DFT results

Calculations on InMn4Ti in F-43m, No. 216 with DFT-PBEsol yield a volume of 12.7 Å^3/atom. With DFT-r2SCAN, we obtain for ordered Mg0.4Zn0.6S0.4Se0.6 in Imm2, No. 44 a volume of 22.7 Å^3/atom. Calculations on LaO6V2 in C2/m, No. 12 with DFT-PBEsol yield a volume of 15.1 Å^3/atom. With GFN1-xTB (tight binding), we obtain for Co3MoSi4 in R3, No. 146 ((0001) biaxial strain, ε = -0.5%) a volume of 13.0 Å^3/atom. Calculations on ordered Hf2Te0.5S0.5 in P-6m2, No. 187 (P-6m2 site ordering, fraction of unlike pairs = 0%) with DFT-PBEsol yield a volume of 20.7 Å^3/atom. Calculations on Cu5Mo in P-62m, No. 189 with DFT-PBEsol yield a volume of 12.0 Å^3/atom. Calculations on Cs2ScAgH6 in Fm-3m with DFT-r2SCAN yield a volume of 16.5 Å^3/atom. Experiment gives Ni3S4 (Fd-3m) at ambient pressure a volume of 15.10 Å³/atom (diffraction). With DFT-r2SCAN, we obtain for Ni3S4 in Fd-3m (at 4 GPa) a volume of 14.3 Å^3/atom. With rVV10, we obtain for C16Co3CrNO14 in P2_1/m, No. 11 (at a pressure of 6 GPa) (remark: doubtful: the cell isn't fully relaxed) a volume of 12.2 Å^3/atom. When B4Co2Mo (Immm) is measured, the volume is 8.34 Å³/atom (diffraction). Calculations on B4Co2Mo in Immm, No. 71 with DFT-PBEsol yield a volume of 8.0 Å^3/atom. With SevenNet-0 (machine-learned potential), we obtain for ordered Cd0.25Mg0.75Se0.5Te0.5 in R3m, No. 160 (at a pressure of 2 GPa) a volume of 29.8 Å^3/atom. With EAM (force field), we obtain for Co5CuTi6 in Cmmm (-1% biaxial strain in the (100) plane) a volume of 14.1 Å^3/atom. Calculations on AgCuO in P2_1/m, No. 11 with DFT-r2SCAN yield a volume of 15.2 Å^3/atom. Calculations on AsAuC2Ta4 in P-6m2, No. 187 with DFT-r2SCAN yield a volume of 14.5 Å^3/atom. With PET-OMat-S (machine-learned potential), we obtain for Fe2CoNi3 in P2/m a volume of 11.1 Å^3/atom. Calculations on MoNiCuAl in P4mm (-1% biaxial strain in the (100) plane) with PET-OMat-S (machine-learned potential) yield a volume of 12.8 Å^3/atom.